Calculated properties

KYS2 (space group R-3m), at 4 GPa / GGA-PBEsol / lattice constant a: 3.905 Å / lattice constant c: 21.10 Å / density: 3.434 g/cm³ / mean distance to the nearest neighbour: 2.782 Å / shortest distance from S to its first shell of neighbours: 2.695 Å / longest distance from S to its first shell of neighbours: 2.695 Å [experiment: KYS2 (R-3m) at ambient pressure: a = 4.022 Å (X-ray diffraction)]
Ta (space group Im-3m) / GGA-PBEsol / lattice constant a: 3.283 Å / density: 16.98 g/cm³ / mean distance to the nearest neighbour: 2.843 Å / shortest distance from Ta to its first shell of neighbours: 2.843 Å / longest distance from Ta to its first shell of neighbours: 2.843 Å [experiment: a = 3.3 Å (bcc, 298 K), density 16.6 g/cm³ (bulk)]
wurtzite ZnO (space group P63mc) / GGA-PBEsol / lattice constant a: 3.238 Å / lattice constant c: 5.225 Å / density: 5.698 g/cm³ / mean distance to the nearest neighbour: 1.973 Å [experiment: a = 3.25, c = 5.206 Å, density 5.61 g/cm³ (theoretical density)]
rock salt sodium bromide (space group No. 225), under an applied pressure of 2 GPa / GGA-PBEsol / lattice constant a: 5.768 Å / density: 3.562 g/cm³ / mean distance to the nearest neighbour: 2.884 Å / shortest distance from Br to its first shell of neighbours: 2.884 Å / longest distance from Br to its first shell of neighbours: 2.884 Å / change in volume: -7.319 % [experiment: NaBr (Fm-3m) at ambient pressure: a = 5.973 Å (299 K, X-ray diffraction); NaBr (cubic, Fm-3m) at ambient pressure: density 3.2 g/cm³ (298 K)]
Al2PAs (space group No. 156) / GGA-PBEsol / lattice constant a: 3.931 Å / lattice constant c: 6.461 Å / density: 3.069 g/cm³ / mean distance to the nearest neighbour: 2.394 Å / shortest distance from P to its first shell of neighbours: 2.377 Å / longest distance from P to its first shell of neighbours: 2.391 Å
alpha-lithium oxide, under an applied pressure of 10 GPa / GGA-PBEsol / lattice constant a: 4.438 Å / density: 2.270 g/cm³ / mean distance to the nearest neighbour: 1.922 Å / shortest distance from Li to its first shell of neighbours: 1.922 Å / longest distance from Li to its first shell of neighbours: 1.922 Å / change in volume: -9.330 % [experiment: Li2O (CaF2 type, Fm-3m) at ambient pressure: density 2.013 g/cm³; Li2O (fluorite, Fm-3m) at ambient pressure: a = 4.62 Å (X-ray diffraction)]
fcc copper, under an applied pressure of 12 GPa / GGA-PBEsol / lattice constant a: 3.491 Å / density: 9.922 g/cm³ / mean distance to the nearest neighbour: 2.468 Å / shortest distance from Cu to its first shell of neighbours: 2.468 Å / longest distance from Cu to its first shell of neighbours: 2.468 Å / change in volume: -5.935 % [experiment: Cu (Fm-3m) at ambient pressure: a = 3.615 Å (polycrystal, electropolished, commercial-purity copper M1, X-ray diffraction); Cu (fcc, Fm-3m) at ambient pressure: density 8.9 g/cm³ (298 K)]
zinc blende aluminum arsenide, under an applied pressure of 1 GPa / GGA-PBEsol / lattice constant a: 5.656 Å / density: 3.741 g/cm³ / mean distance to the nearest neighbour: 2.449 Å / shortest distance from As to its first shell of neighbours: 2.449 Å / longest distance from As to its first shell of neighbours: 2.449 Å / change in volume: -1.333 % [experiment: AlAs (F-43m) at ambient pressure: a = 5.66 Å (298 K), density 3.7 g/cm³]
chalcopyrite GaAlP2 / GGA-PBEsol / lattice constant a: 5.455 Å / lattice constant c: 10.91 Å / density: 3.245 g/cm³ / mean distance to the nearest neighbour: 2.361 Å
strontium magnesium nitride SrMg2N2 (space group No. 164), biaxially strained by -0.8% in the (0001) plane / GGA-PBEsol / lattice constant a: 3.576 Å / lattice constant c: 6.348 Å / density: 3.878 g/cm³ / mean distance to the nearest neighbour: 2.256 Å / shortest distance from Mg to its first shell of neighbours: 2.142 Å / longest distance from Mg to its first shell of neighbours: 2.255 Å [experiment: unstrained SrMg2N2 (P-3m1): a = 3.622, c = 6.359 Å]
lithium fluoride (LiF) (space group No. 225) / GGA-PBEsol / lattice constant a: 4.014 Å / density: 2.664 g/cm³ / mean distance to the nearest neighbour: 2.007 Å / shortest distance from F to its first shell of neighbours: 2.007 Å / longest distance from F to its first shell of neighbours: 2.007 Å [experiment: a = 4.026 Å, density 2.6 g/cm³ (single crystal, 293 K)]
beryllium zinc selenide BeZnSe2 (space group No. 160) / GGA-PBEsol / lattice constant a: 3.806 Å / lattice constant c: 18.73 Å / density: 4.926 g/cm³ / mean distance to the nearest neighbour: 2.276 Å / shortest distance from Be to its first shell of neighbours: 2.209 Å / longest distance from Be to its first shell of neighbours: 2.297 Å
rhombohedral antimony (space group No. 166) / GGA-PBEsol / lattice constant a: 4.322 Å / lattice constant c: 11.07 Å / density: 6.771 g/cm³ / mean distance to the nearest neighbour: 2.924 Å / shortest distance from Sb to its first shell of neighbours: 2.924 Å / longest distance from Sb to its first shell of neighbours: 2.924 Å [experiment: a = 4.307, c = 11.273 Å (rhombohedral, hexagonal axes), density 6.69 g/cm³ (hexagonal, 293 K)]
Tl (space group P63/mmc), at 1 GPa / r2SCAN meta-GGA / lattice constant a: 3.529 Å / lattice constant c: 5.444 Å / density: 11.56 g/cm³ / mean distance to the nearest neighbour: 3.400 Å / shortest distance from Tl to its first shell of neighbours: 3.400 Å / longest distance from Tl to its first shell of neighbours: 3.529 Å [experiment: Tl (α, hP2, P63/mmc) at ambient pressure: a = 3.457 Å; Tl (α, hexagonal, P63/mmc) at ambient pressure: density 11.85 g/cm³ (293 K)]
B1 lead selenide / r2SCAN meta-GGA / lattice constant a: 6.179 Å / density: 8.057 g/cm³ / mean distance to the nearest neighbour: 3.089 Å / mean distance from Pb to its 6 nearest neighbours: 3.089 Å [experiment: a = 6.122 Å (cubic), density 8.1 g/cm³ (clausthalite, cubic, single crystal)]
ScAgSe2 (space group P-3m1), +1.5% biaxial strain in the (0001) plane / GGA-PBEsol / lattice constant a: 3.914 Å / lattice constant c: 6.375 Å / density: 6.100 g/cm³ / mean distance to the nearest neighbour: 2.744 Å / shortest distance from Sc to its first shell of neighbours: 2.722 Å / longest distance from Sc to its first shell of neighbours: 2.722 Å [experiment: unstrained ScAgSe2 (orthorhombic, AgErSe2 type, P212121): density 5.33 g/cm³ (X-ray density)]